Task: estimate the DFT-r2SCAN result for HfZrTaNb$_{2}$N$_{5}$ (#44) (+2.4% [001]/[100] shear strain).
Answer: calculated band gap 0.0 eV

Task: estimate the revTPSS result for barium iron niobate (Ba$_{2}$FeNbO$_{6}$) (#123) (biaxial ε$_{∥}$ = -3%, (001) plane) (remark: not the ground state).
Answer: near-Fermi-level density of states (DOS, window half-width ≈ 0.2 eV) 0.209 states/eV per atom, spin polarisation in the vicinity of the Fermi level -44.34 % and maximum spin magnetic moment on a single atom 3.226 μB

Q: What does DFT-PBE give for PdFePtNi (#47)?
A: The ΔE$_{f}$ is -0.2 eV atom⁻¹.

Task: estimate the DFT-PBEsol result for niobium dioxide (NbO$_{2}$) (#141) ([110] axis strained uniaxially by -0.5%).
Answer: average volume per atom 12 Å³/atom
Experimentally, unstrained NbO2 (I41/a) has a volume of 11.71 Å³/atom (diffraction).